First-principles data

[DFT (LDA)] NaScAg2Cl6 [R3], +0.75% biaxial strain in the (0001) plane: calculated smallest direct gap = 2.494 eV
[DFT-HSE06] AlB4N5 [R3m], -0.5% biaxial strain in the (0001) plane: calculated smallest direct gap = 5.456 eV
[HSE12s] 8H-silicon carbide: calculated smallest direct gap = 3.912 eV [observed: SiC (3C, F-43m): smallest direct gap = 6.0 eV (298 K)]
[DFT-HSE06] CdMg₂Se₂Te [No. 36], -2% [100] uniaxial strain: calculated smallest direct gap = 2.715 eV
[TASK] delafossite copper indium oxide, -1.5% [112̄0] uniaxial strain: calculated smallest direct gap = 1.609 eV
[DFT-PBEsol] BaCdOSe [P63mc], +0.75% biaxial strain in the (0001) plane: calculated smallest direct gap = 1.545 eV
[HSE06+D3(BJ)] Sb6S3Se2Te4 [Cm], at 1.5 GPa: calculated smallest direct gap = 0.430 eV
[RS-DDH] BaNb2O6 [C2/m], on the lattice of SrNb2O6: calculated smallest direct gap = 5.661 eV [observed: unstrained BaNb2O6 (C2221): band gap = 3.77 eV (powder, diffuse reflectance)]
[GW (G₀W₀@PBE)] rock-salt calcium telluride [No. 225], under biaxial strain of -3.6% in the (001) plane: calculated smallest direct gap = 3.682 eV
[rMGGAC] Ba₄PBiO [No. 107], shear strain of +1.5% between the [100] and [001] directions: calculated smallest direct gap = 1.093 eV
[BEEF-vdW] Al5Sb3As2 [Cm], +2.25% biaxial strain in the (001) plane: calculated smallest direct gap = 0.969 eV
[DFT-HSE06] CdSiN₂ [No. 122], under biaxial strain of -1.2% in the (001) plane: calculated smallest direct gap = 3.680 eV, energy relative to the unstrained cell = 2.429 meV/atom, mean in-plane stress, positive in tension = -2.803 GPa
[r2SCAN+D3(BJ)-ATM] Ga₇InSe₆S₂ [No. 156], +2% [112̄0] uniaxial strain: calculated smallest direct gap = 1.210 eV
[HISS+SOC] W₂SrO₆ [No. 12]: calculated smallest direct gap = 3.127 eV, shear modulus (Hill average) = 54.97 GPa, Young's modulus (Hill average) = 142.8 GPa, Poisson's ratio (Hill average) = 0.299, longitudinal speed of sound in a polycrystal = 5.104 km/s, transverse speed of sound in a polycrystal = 2.734 km/s
[r2SCAN0] CdLiSb [No. 186]: calculated smallest direct gap = 1.577 eV
[PBE0] Al₂In₃P₃As₂ [No. 160], pressurized to 6 GPa: calculated smallest direct gap = 2.518 eV
[B1WC] stishovite (silica) [No. 136]: calculated smallest direct gap = 7.318 eV [observed: optical gap = 8.75 eV (single crystal, 290 K, optical absorption threshold)]
[r2SCAN+D3(BJ)] Mg₂SrAs₂O₈ [No. 148]: calculated smallest direct gap = 4.483 eV
[DFT-HSE06] SnHf₃O₈ [No. 121], under biaxial strain of +3.6% in the (001) plane: calculated smallest direct gap = 4.885 eV
[DD-PBE0] boron tribromide (BBr₃) [No. 176], pressurized to 3 GPa: calculated smallest direct gap = 5.942 eV
[RS-DDH] GaInN₂ [No. 160]: calculated smallest direct gap = 1.121 eV [observed: In0.5Ga0.5N (alloy, wurtzite, P63mc): band gap = 1.75 eV (film, 295 K, optical absorption)]
[DFT-HSE06] lanthanum scandate (LaScO₃) [No. 161]: calculated smallest direct gap = 5.881 eV [observed: LaScO3 (Pnma): band gap = 6.0 eV (onset of optical conductivity)]
[mTASK] YLuO3 [R32], on the lattice of YScO3: calculated smallest direct gap = 6.896 eV
[DFT-HSE06] Al₃PAs₂ [No. 156], under biaxial strain of +2.4% in the (0001) plane: calculated smallest direct gap = 2.577 eV